First-principles data

* TiMoGeC<sub>3</sub> [P3m1, no. 156], under biaxial strain of +1.6% in the (0001) plane: PET-MAD-S 1.6 (machine-learned potential) (remark: without LO-TO splitting) maximum zone-center phonon frequency (no LO-TO splitting) 702 cm⁻¹
* Ga4TeS3 [P3m1]: HSE06+D3(BJ) computed lowest direct band-gap energy E<sub>dir</sub> 1.009 eV, hole effective mass (harmonic mean over directions) 0.260 mₑ
* CsCd<sub>4</sub>P<sub>2</sub>As [P4/mmm, no. 123]: PBEsol computed lowest direct band-gap energy E<sub>dir</sub> 0.434 eV
* ZnS [P6<sub>3</sub>mc, no. 186], +1% strain along the [1-100] axis, no transverse cell relaxation: PBEsol (remark: without LO-TO splitting) maximum zone-center phonon frequency (no LO-TO splitting) 335 cm⁻¹ [measured: unstrained ZnS (F-43m): highest zone-centre phonon 277.5 cm⁻¹ (16 K, Raman scattering)]